{"formula": "Pd2Ga3", "sg": "P63/mmc, #194", "case": "constrained to the Pd2Sn3 lattice", "xc": "rev-vdW-DF2", "remark": "doubtful", "N(E) within ~0.2 eV of EF [states/eV per atom]": 0.493}
{"formula": "V5Cr4", "sg": "I4/mmm, #139", "xc": "DFT (LDA)", "N(E) within ~0.2 eV of EF [states/eV per atom]": 0.950}
{"formula": "NbNiSi", "sg": "Imma, #74", "xc": "DFT (r2SCAN)", "N(E) within ~0.2 eV of EF [states/eV per atom]": 0.640, "total energy with respect to the Pnma structure [meV per atom]": 71.09}
{"formula": "In3GaN3Sb", "sg": "P3m1, #156", "xc": "N12", "N(E) within ~0.2 eV of EF [states/eV per atom]": 0.210}
{"formula": "Sc4CoNi3", "sg": "Pmm2", "xc": "vdW-DF-cx", "N(E) within ~0.2 eV of EF [states/eV per atom]": 0.809}
{"formula": "InTe", "sg": "Fm-3m", "case": "+2.4% uniaxial strain along [111]", "xc": "r2SCAN-L", "N(E) within ~0.2 eV of EF [states/eV per atom]": 0.528, "Fermi-surface average of vF [10⁵ m/s]": 8.494, "strain energy [meV per atom]": 1.761, "uniaxial stress (tension positive) [GPa]": 1.040}
{"formula": "elemental silicon", "sg": "R-3m, #166", "xc": "rev-vdW-DF2", "N(E) within ~0.2 eV of EF [states/eV per atom]": 0.426}
{"formula": "Pr2O2Se", "sg": "P-3m1", "xc": "MS-B86bl", "N(E) within ~0.2 eV of EF [states/eV per atom]": 1.668, "spin polarization ratio near the Fermi energy [%]": 100, "max. atomic spin moment ms [μ_B]": 1.893}
{"formula": "Fe5Pb", "sg": "P4/mmm, #123", "xc": "r2SCAN+rVV10", "N(E) within ~0.2 eV of EF [states/eV per atom]": 0.756, "spin polarization ratio near the Fermi energy [%]": -58.25, "max. atomic spin moment ms [μ_B]": 2.932}
{"formula": "D0a TaNi3", "xc": "DFT (r2SCAN)", "N(E) within ~0.2 eV of EF [states/eV per atom]": 0.591, "Hill-averaged shear modulus GH [GPa]": 91.17, "isotropic Young's modulus in the Voigt–Reuss–Hill (VRH) scheme [GPa]": 243.2, "Voigt-Reuss-Hill Poisson ratio ν_VRH": 0.334, "isotropic aggregate VP [km/s]": 5.438, "polycrystalline shear wave velocity [km/s]": 2.716}
{"formula": "Hf6Bi2P", "sg": "P-62m, #189", "xc": "revTPSS", "N(E) within ~0.2 eV of EF [states/eV per atom]": 0.722}
{"formula": "Gd2CoAl4Si2", "sg": "I4/mmm, #139", "xc": "DFT (r2SCAN)", "N(E) within ~0.2 eV of EF [states/eV per atom]": 0.305, "spin polarization ratio near the Fermi energy [%]": -18.42, "max. atomic spin moment ms [μ_B]": 6.863}
{"formula": "Ti4MoSi3", "sg": "Cmmm", "case": "at 8 GPa", "xc": "DFT (r2SCAN)", "N(E) within ~0.2 eV of EF [states/eV per atom]": 0.788}
{"formula": "Ni", "sg": "Fm-3m", "case": "-1.5% uniaxial strain along [111]", "expt.": "unstrained Ni (Fm-3m): ordered moment = 0.62 μB (for Ni, neutron scattering)", "xc": "DFT (PBEsol)", "N(E) within ~0.2 eV of EF [states/eV per atom]": 1.669, "Fermi-surface average of vF [10⁵ m/s]": 2.812, "spin polarization ratio near the Fermi energy [%]": -79.80, "max. atomic spin moment ms [μ_B]": 0.598, "strain energy [meV per atom]": 2.659, "uniaxial stress (tension positive) [GPa]": -5.484}
{"formula": "TiPdCuIn", "sg": "F-43m, #216", "xc": "DFT (r2SCAN)", "N(E) within ~0.2 eV of EF [states/eV per atom]": 0.485, "Fermi-surface average of vF [10⁵ m/s]": 3.531, "Hill-averaged shear modulus GH [GPa]": 37.35, "isotropic Young's modulus in the Voigt–Reuss–Hill (VRH) scheme [GPa]": 103.3, "elastic constant C11 [GPa]": 161.2, "elastic constant C12 [GPa]": 139.1}
{"formula": "NiIrSn8", "sg": "C222, #21", "xc": "LAK", "remark": "doubtful", "N(E) within ~0.2 eV of EF [states/eV per atom]": 0.314}
{"formula": "Pt2Al3", "sg": "P-3m1, #164", "case": "+1% [11-20] uniaxial strain", "xc": "DFT (r2SCAN)", "N(E) within ~0.2 eV of EF [states/eV per atom]": 0.166, "strain energy [meV per atom]": 1.025, "uniaxial stress (tension positive) [GPa]": 2.086}
{"formula": "Pu2O2Te", "sg": "P-3m1, #164", "xc": "DFT (r2SCAN)", "remark": "doubtful", "N(E) within ~0.2 eV of EF [states/eV per atom]": 0.581, "spin polarization ratio near the Fermi energy [%]": 99.99}
{"formula": "YInI", "sg": "P-3m1, #164", "xc": "r2SCAN+D3(BJ)", "N(E) within ~0.2 eV of EF [states/eV per atom]": 0.111}
{"formula": "YPt3B2", "sg": "P6/mmm, #191", "xc": "AM05", "N(E) within ~0.2 eV of EF [states/eV per atom]": 0.595}
{"formula": "Sc4As2SbSe", "sg": "P2/m, #10", "xc": "mBEEF", "N(E) within ~0.2 eV of EF [states/eV per atom]": 0.284}
{"formula": "Ta4SiC2P", "sg": "P-6m2, #187", "xc": "v2-sregTM", "N(E) within ~0.2 eV of EF [states/eV per atom]": 0.252}
{"formula": "SrPtGa2Si", "sg": "I4mm, #107", "case": "under 2.5 GPa pressure", "xc": "DFT (PBEsol)", "N(E) within ~0.2 eV of EF [states/eV per atom]": 0.388}
{"formula": "LaFe2C2", "sg": "I4/mmm, #139", "xc": "hybrid DFT (HSE06)", "N(E) within ~0.2 eV of EF [states/eV per atom]": 0.329}
{"formula": "Sr2RhCoSi2", "sg": "P-4m2", "case": "+3.6% biaxial strain in the (001) plane, other dimensions held", "xc": "DFT (LDA)", "N(E) within ~0.2 eV of EF [states/eV per atom]": 0.777}
{"formula": "Ir2Rh3Ag", "sg": "P3m1, #156", "xc": "DFT (PBEsol)", "N(E) within ~0.2 eV of EF [states/eV per atom]": 1.228}
{"formula": "La2GaTe", "sg": "Cmcm, #63", "xc": "DFT (PBEsol)", "N(E) within ~0.2 eV of EF [states/eV per atom]": 0.779, "Hill-averaged shear modulus GH [GPa]": 28.19, "isotropic Young's modulus in the Voigt–Reuss–Hill (VRH) scheme [GPa]": 72.42, "Voigt-Reuss-Hill Poisson ratio ν_VRH": 0.285, "isotropic aggregate VP [km/s]": 3.783, "polycrystalline shear wave velocity [km/s]": 2.075}
{"formula": "TiRh2Al5", "sg": "Cm, #8", "case": "-1.6% [001] uniaxial strain", "xc": "r2SCAN+D3(BJ)", "N(E) within ~0.2 eV of EF [states/eV per atom]": 0.466, "strain energy [meV per atom]": 2.033, "uniaxial stress (tension positive) [GPa]": -2.851}
{"formula": "Zr4Pd3Au", "sg": "Pm, #6", "xc": "r2SCAN+D3(BJ)-ATM", "N(E) within ~0.2 eV of EF [states/eV per atom]": 0.917}
{"formula": "HgGeTe", "sg": "P3m1, #156", "xc": "DFT (LDA)", "N(E) within ~0.2 eV of EF [states/eV per atom]": 0.308, "Fermi-surface average of vF [10⁵ m/s]": 7.900}
{"formula": "FePd3Ni4", "sg": "Immm, #71", "xc": "vdW-DF2", "N(E) within ~0.2 eV of EF [states/eV per atom]": 1.202, "spin polarization ratio near the Fermi energy [%]": -76.46, "max. atomic spin moment ms [μ_B]": 3.179}
{"formula": "Sc2AsSb", "sg": "R-3m, #166", "case": "(10-10) in-plane biaxial strain of +1.5%", "xc": "hybrid DFT (HSE06)", "N(E) within ~0.2 eV of EF [states/eV per atom]": 0.119}